Calculated properties

Formula; Space group; System; experimental value; Functional; Remark; Result
BeLiCl3; C2, monoclinic; -; -; HSE06 hybrid DFT; -; computed minimum direct band gap 7.68 eV
holmium hydride oxide; F-43m, cubic; -; -; r2SCAN meta-GGA; -; volume per atom 12 Å^3/atom
AgPd2Si; P4/mmm, tetragonal; -; -; r2SCAN meta-GGA; -; heat of formation -0.4 eV/atom
SiO5S; C2/c, monoclinic; -; -; HSE06 hybrid DFT; -; heat of formation -1.8 eV/atom
bunsenite (nickel(II) oxide); -; element: Ni; band gap = 4.3 eV (rocksalt (cubic)); PBEsol+U+V (U and V by linear response); -; band gap calculated with PBEsol+U+V 3.10 eV
PbS2O6; R-3, rhombohedral; -; -; r²SCANh; -; "computed minimum direct band gap 5.55 eV; computed band gap including spin-orbit coupling 4.46 eV; theoretical density 3.92 g/cm3; decomposition energy ΔE_d (compound minus competing phases) 63 meV per atom"
ZrIrP; Pnma; -; -; DFT (PBE); -; "theoretical density 11.20 g/cm3; decomposition energy ΔE_d (compound minus competing phases) -110 meV per atom; crystal binding energy relative to isolated atoms 6.85 eV/atom; DOS at the Fermi level 0.16 per eV per atom"
VO; P63/mmc; -; VO (NaCl type, Fm-3m): formation enthalpy = -2.2376 eV/atom (298.15 K, combustion calorimetry); r²SCAN+U; -; heat of formation -2.1 eV/atom
GaLiSiS4; I-4, tetragonal; -; -; HSEsol; -; heat of formation -1.0 eV/atom
LiTl2LuCl6; Fm-3m; -; LiTl2LuCl6 (phase not stated): density = 5.06 g/cm³ (single crystal, 1% Ce-doped); r2SCAN meta-GGA; -; "theoretical density 5.07 g/cm3; decomposition energy ΔE_d (compound minus competing phases) 7 meV per atom; crystal binding energy relative to isolated atoms 3.73 eV/atom"
LiIr2Hg3In6; P6/mmm; -; -; r2SCAN meta-GGA; -; "theoretical density 9.94 g/cm3; decomposition energy ΔE_d (compound minus competing phases) 166 meV per atom; crystal binding energy relative to isolated atoms 2.72 eV/atom; DOS at the Fermi level 0.35 per eV per atom"
Ni3Co4Tm3B2; R3m, rhombohedral; -; -; DFT (PBE); -; bulk modulus 153 GPa
lithium oxalate; P-1, triclinic; gap: HSE06, wavelength: 589, thickness: 500; -; an independent-particle absorption spectrum (r²SCAN, shifted to HSE06's gap); -; V_d 49.8
Hg3VO2F6; R-3m; -; -; r²SCAN+U+rVV10; the magnetic order is undecided; net magnetization 0.1 μB per atom
ordered ScGa0.5Al0.5; Cmcm, orthorhombic; -; -; r2SCAN meta-GGA; -; volume per atom 19 Å^3/atom
Hf5GaSn2; I4/mcm; -; -; DFT (PBE); -; net magnetization 0.0 μB per atom